First-principles data

| formula | symmetry | system | method | remark | result | lab value |
|---|---|---|---|---|---|---|
| monoclinic CsH2PO4 | P2_1/m, no. 11 | - | DFT-PBE | - | enthalpy of formation -1.8 eV per atom | formation enthalpy = -374 kcal/mol, or -2.027 eV/atom (298 K) |
| tetragonal Pb2MgMoO6 | I4/m, no. 87 | - | DFT-PBEsol | - | density ρ 8.414 g/cm³; average distance from each atom to its closest neighbor 2.071 angstrom; lattice parameter a 5.567 angstrom; lattice constant c 8.032 angstrom; Pb–neighbour distance averaged over the 12 closest atoms 2.810 angstrom | - |
| rutile (TiO2) | - | (001) facet, 8.8 Å thick | DFT (LDA) | - | CBM depth below vacuum 4.1 eV | TiO2 (rutile, P42/mnm): electron affinity = 3.9 eV (approximate) |
| orthorhombic Na2Mg2SbAs | Pmma, no. 51 | selenium dopant on an antimony site, substitution level 1/4 | DFT-PBEsol | - | substitution energy E_sub -0.5 eV | - |
| tetragonal Fe2As | P4/nmm | (100) surface, 3.7 Å film | DFT-PBE | - | D(E) averaged from about 0.2 eV below to about 0.2 eV above E_F 0.770 states/eV per atom; near-E_F spin polarization -27.07 %; maximum local spin moment 2.377 μB | - |
| tetragonal Cs5Sr2Bi3 | I4/mmm, no. 139 | - | PET-OMat-S+D3(BJ) (machine-learned potential) | - | enthalpy of formation -0.5 eV per atom | - |
| rhombohedral Mo3WS4Se4 | R3m, no. 160 | isolated sheet, 1L nanosheet | r2SCAN+D3(BJ) | - | calculated band gap E_g 1.7 eV | - |
| trigonal SnGe3Si8 | P3m1, no. 156 | neutral germanium vacancy (site 2 of 3), 36-atom supercell | PW91 | doubtful | total spin moment m_s of the cell 0.249 μB; maximum local spin moment 0.020 μB | - |
| monoclinic InNbO4 | P2/c, no. 13 | titanium dopant on a niobium site, substitution level 1/4 | B3LYP | - | calculated electronic gap between occupied and empty levels 0.000 eV; total spin moment m_s of the cell 1 μB; maximum local spin moment 0.182 μB | - |
| tetragonal ordered Hf0.5Zr0.5O2 | I-4m2, no. 119 | - | r2SCAN+SOC | - | calculated band gap E_g 4.7 eV | - |
| 2H-GaP | - | (10-10) facet, 16.6 Å thick | PBEsol+SOC | - | CBM depth below vacuum 3.9 eV | GaP (F-43m): electron affinity = 3.8 eV |
| tetragonal Re3MoO12 | P4/mmm, no. 123 | neutral oxygen vacancy (site 5 of 5), 32-atom supercell | r2SCAN+rVV10 | - | D(E) averaged from about 0.4 eV below to about 0.4 eV above E_F 0.255 states/eV per atom | - |
| rhombohedral NaLiNb2O6 | R3, no. 146 | - | RPBE | doubtful: this method may have relaxed the cell to another structure than the given one | cell volume per atom 13 Å3/atom | - |
| monoclinic ordered BeBr1.5Cl0.5 | Cm, no. 8 | - | r2SCAN+D3(BJ) | - | m_h* (harmonic average over directions) 3.232 m_0; mixing enthalpy with respect to Ibam BeBr2 and Ibam BeCl2 2.470 meV atom⁻¹ | - |
| triclinic GaAl5P4Sb2 | P1, no. 1 | neutral phosphorus vacancy (site 2 of 4), 24-atom supercell | DFT-r2SCAN | - | mean outward relaxation of the nearest neighbours around the defect 0.003 angstrom; maximum atomic displacement in the host lattice 0.596 angstrom | - |
| rhombohedral ordered Mg0.75Zn0.25S | R-3m, no. 166 | (11-20) facet, 7.3 Å thick | PBEsol+D3 | - | IP 5.1 eV | - |